Calculated properties

orthorhombic GeSiO4 in C2221, (110) facet, 15.2 Å thick layer by PBE+D3 (remark: doubtful: it includes the strain energy of another functional's geometry) → surface energy per unit area 1.03 J m⁻²
RuO2 in Pa-3, neutral O vacancy, 24-atom cell by PBE → electronic DOS in a window of about ±0.4 eV centered on the Fermi energy 0.597 states/eV per atom
Co in Fm-3m, neutral Co interstitial, 27-atom cell, from the pure elements by PBEsol → defect formation enthalpy ΔH_f 5.12 eV
tetragonal LaCu2Si2 in I4/mmm, (100) facet, 4.2 Å thick layer by PBEsol → electronic DOS in a window of about ±0.2 eV centered on the Fermi energy 0.413 states/eV per atom
rock-salt AgCl in Fm-3m, (001) surface, 8.2 Å film by PBE → E_vac − E_VBM 5.50 eV; vs measured: AgCl (Fm-3m): ionisation energy = 7.55 eV (UPS)
orthorhombic Sn3MgO4 in Amm2 by PBE+D3(BJ) → a 3.906 Å, unit cell dimension b 7.546 Å, c 9.395 Å, theoretical density 5.331 g/cm^3, avg. NN distance r_NN 2.111 Å, mean layer spacing 4.697 Å
tetragonal Mo5B2Si in I4/mcm by PBEsol → electronic DOS in a window of about ±0.4 eV centered on the Fermi energy 0.612 states/eV per atom
1T-tin diselenide in P-3m1, two-dimensional (2D) nanosheet, 1L by r²SCAN → E_vac − E_CBM 5.24 eV; vs measured: SnSe2 (P-3m1): electron affinity = 5.18 eV (n-type)
PdTe2 in Pa-3 by r²SCAN → mean atomic volume 24.7 Å³ per atom; vs measured: PdTe2 (P-3m1): volume = 23.90 Å³/atom (113 K, diffraction)
cubic K8Se3S in Pm-3m by r²SCAN → mean atomic volume 36.8 Å³ per atom
trigonal In2GaP3 in P3m1, neutral vacancy on the indium sublattice (site 2 of 2), 24-atom supercell, referenced to the pure elements by PBE (remark: doubtful: it includes the strain energy of another functional's geometry) → defect formation enthalpy ΔH_f 3.44 eV
orthorhombic WTiO4 in Imm2, (100) facet, 4.0 Å thick layer by PBEsol → surface energy per unit area 0.62 J m⁻²
monoclinic Sn2Ge6S3Se5 in Pm by PBE → hole effective mass (harmonic mean over directions) 0.340 mₑ
Sn3Ge2SiN8 in Pm, C substituting for N (site 8 of 8), 12.5% C by mBJ → total spin moment per cell 1 μB, maximum local spin moment 0.401 μB
beta-indium monoselenide in P63/mmc, two-dimensional (2D) nanosheet, 3 ML by PBE → calculated energy gap 0.83 eV; vs measured: bulk InSe (P63/mmc): band gap = 1.34 eV (12 K, photoluminescence)
trigonal SiSn in P3m1 by LDA → electronic DOS in a window of about ±0.4 eV centered on the Fermi energy 0.128 states/eV per atom
orthorhombic platinum silicide in Pnma, (010) facet, 7.3 Å thick layer by PBE → avg. NN distance r_NN 2.390 Å, extent of the slab's atomic coordinates along the surface normal 5.408 Å, shortest nearest-neighbor distance 2.363 Å
tetragonal LaCu2Ge2 in I4/mmm by PBEsol → electronic DOS in a window of about ±0.2 eV centered on the Fermi energy 0.287 states/eV per atom
trigonal TiWN in P3m1, neutral vacancy on the tungsten sublattice, 27-atom supercell, referenced to the pure elements by MACE-MPA-0 (machine-learned potential) → defect formation enthalpy ΔH_f 1.67 eV
FeB-type titanium monosilicide in Pnma, (100) facet, 9.8 Å thick layer by PBE → avg. NN distance r_NN 2.465 Å, extent of the slab's atomic coordinates along the surface normal 8.174 Å, shortest nearest-neighbor distance 2.388 Å
trigonal ScGe2SbSe5 in P3m1, two-dimensional (2D) nanosheet, 2 ML by LDA (remark: doubtful) → WF 4.31 eV
trigonal InGaS2 in P3m1, two-dimensional (2D) nanosheet, 1L by r²SCAN+D3(BJ) (remark: doubtful) → E_vac − E_CBM 4.01 eV
3R-niobium disulfide, two-dimensional (2D) nanosheet, 5 ML by r²SCAN+D3(BJ) → WF 6.28 eV
trigonal NbSi2 (niobium disilicide) in P3212 by TPSS (remark: doubtful: the average over energy may be far from the value at the Fermi level itself, and can even change the other way) → electronic DOS in a window of about ±0.4 eV centered on the Fermi energy 0.319 states/eV per atom